lutetium disilicate (P2$_1$/m, monoclinic)
functional: hybrid DFT (HSE06)
computed width of the largest electronic gap close to E$_F$: 6.840 eV
computed HOMO-LUMO energy gap ΔE$_{HL}$: 6.840 eV
measured: Lu2Si2O7 (C2/m): optical gap 7.15 eV (10 K, exciton peak in synchrotron VUV luminescence excitation)

CrI3, sheet
functional: HISS
computed width of the largest electronic gap close to E$_F$: 2.297 eV
computed HOMO-LUMO energy gap ΔE$_{HL}$: 2.297 eV
maximum site-projected spin moment: 3.347 μ_B

Mg$_4$STe$_3$ (Pmm2, orthorhombic), substitutional As on the S site (As$_{S}$), 1/4 substitution
functional: DFT (r2SCAN)
computed width of the largest electronic gap close to E$_F$: 1.699 eV
computed HOMO-LUMO energy gap ΔE$_{HL}$: 0.658 eV

tetragonal zircon bismuth vanadium tetraoxide (I4$_1$/amd, tetragonal), substitutional Gd on the Bi site (Gd$_{Bi}$), 1/6 substitution
functional: DFT (r2SCAN)
computed width of the largest electronic gap close to E$_F$: 2.791 eV
computed HOMO-LUMO energy gap ΔE$_{HL}$: 2.791 eV

scandium sesquiselenide (R-3, rhombohedral)
functional: r²SCAN+D3(BJ)-ATM
computed width of the largest electronic gap close to E$_F$: 1.271 eV
computed HOMO-LUMO energy gap ΔE$_{HL}$: 1.271 eV
measured: Sc2Se3 (Fddd): band gap 2.13 eV

La$_2$ZnPtO$_6$ (R-3, rhombohedral), neutral La monovacancy (V$_{La}$), 30-site supercell
functional: hybrid DFT (HSE06)
remark: doubtful: the k-mesh, or the interpolation on it, may be too coarse
computed width of the largest electronic gap close to E$_F$: 1.935 eV
computed HOMO-LUMO energy gap ΔE$_{HL}$: 0.052 eV
net μ$_{spin}$ per cell: 1 μ_B

InGa$_2$AsSb$_2$ (Pm, monoclinic), substitutional Ge on the As site (Ge$_{As}$) (next to 4 Ga), 1/4 substitution
functional: hybrid DFT (HSE06)
computed width of the largest electronic gap close to E$_F$: 0.349 eV
computed HOMO-LUMO energy gap ΔE$_{HL}$: 0.000 eV

P2S5 (C2/c), Se substituting for S (site 2 of 3), 1 in 40
functional: r²SCAN+D3(BJ)
remark: doubtful: the cell isn't fully relaxed
computed width of the largest electronic gap close to E$_F$: 1.740 eV
computed HOMO-LUMO energy gap ΔE$_{HL}$: 1.740 eV